Computed values

wurtzite AlSb (space group P63mc)
functional: GGA-PBEsol
cell volume per atom: 29 Å³ per atom
expt.: AlSb (F-43m): volume 28.86 Å³/atom (diffraction)

Ta2O5 (space group I4/mmm)
functional: WC
cell volume per atom: 19 Å³ per atom
expt.: Ta2O5 (Pmmm): volume 12.73 Å³/atom (diffraction)

rhombohedral Sn3Si2Ge5 (space group R3m), +1.6% strain applied along the [0001] axis
functional: r²SCAN
cell volume per atom: 26 Å³ per atom

trigonal SrAlGeH (space group P3m1)
functional: r²SCAN
cell volume per atom: 19 Å³ per atom

A15 vanadium-gallium, +2.25% strain applied along the [001] axis
functional: GGA-PBE
cell volume per atom: 14 Å³ per atom

orthorhombic FeCo2NiB4 (space group Amm2), +1.2% strain applied along the [001] axis
functional: GGA-PBEsol
cell volume per atom: 8 Å³ per atom

hexagonal MoReS4 (space group P-6m2)
functional: rev-vdW-DF2
cell volume per atom: 18 Å³ per atom

cubic CsRbTeI6 (space group F-43m), +4.5% strain applied along the [001] axis
functional: GGA-PBE
cell volume per atom: 49 Å³ per atom